r2SCAN predicts that GaInSc2O6 (space group R3, #146) (uniaxially strained by +0.75% along [11-20]) has a volume of 11.6 Å³/atom. r2SCAN gives Sn2Ta2O7 (space group C2/m) (+3% biaxial strain in the (001) plane, other dimensions held) a mean electron effective mass of 1.02 m_e. r²SCAN+rVV10 predicts that C5FeO5 (space group C2/c, #15) has a volume of 14.7 Å³/atom. As measured, it has a volume of 16.01 Å³/atom (diffraction). DD-r²SCANH gives C13H11Br2N2Sb (space group Cm, #8) (-1% equibiaxial strain in (001)) a calculated band gap of 4.15 eV. MS-PBEl predicts that Na3BrI2 (space group Imm2, #44) (remark: doubtful) has a hole mass (harmonic mean over directions) of 2.225 m_e. PBEsol predicts that TlHg2LiTe4 (space group Ama2, #40) has a volume of 33.8 Å³/atom. PET-OMat-S (machine-learned potential) predicts that Hg2Ba (space group Imma, #74) has a bulk modulus of 19 GPa. PET-OMAD-S (machine-learned potential) predicts that a two-dimensional structure of ordered GeSe0.5Te0.5 (both in-plane lattice constants changed by +1.5%) has a lowest optical phonon at the zone centre (negative if imaginary) of 64.33 cm⁻¹. PBEsol gives Tl2S5 (space group C2/m) (on the lattice of Tl2Se5) a hole mass (harmonic mean over directions) of 0.448 m_e. PBEsol gives MoCa2O4 (space group Cmce, #64) (under 8 GPa pressure) (remark: doubtful: two programs disagree under PBEsol) a reflectance at 589 nm of 4.663 % and a refractive index at 589 nm of 1.528. r2SCAN predicts that RuMo3Nb4 (space group Pmmm, #47) (+1% equibiaxial strain in (001)) has a volume of 16.6 Å³/atom. r2SCAN gives c-titanium disulfide (shear strain of +3.38% between the [001] and [110] directions) a reflectance at 589 nm of 42.94 %, a refractive index at 589 nm of 2.626, an extinction coefficient at 589 nm of 2.293, a refractive index at 193 nm of 0.996 and an extinction coefficient at 193 nm of 1.782. Experiment gives unstrained TiS2 (P-3m1) a refractive index of 3.7. r2SCAN gives AgNaIn2Te4 (space group I-42m) a hole mass (harmonic mean over directions) of 0.301 m_e. GW (G₀W₀@PBEsol) gives NbRb3O4 (space group I-42m, #121) (+1.5% equibiaxial strain in (100)) a calculated band gap of 4.99 eV. r²SCAN+rVV10 predicts that C16H8F6O6S2 (space group P-1) (remark: doubtful) has a hole mass (harmonic mean over directions) of 3.572 m_e. RPA@PBEsol gives CoMn (space group P4/mmm, #123) (remark: not the ground state; doubtful: it includes the strain energy of another functional's geometry) an energy relative to the CsCl type structure of 134.7 meV/atom.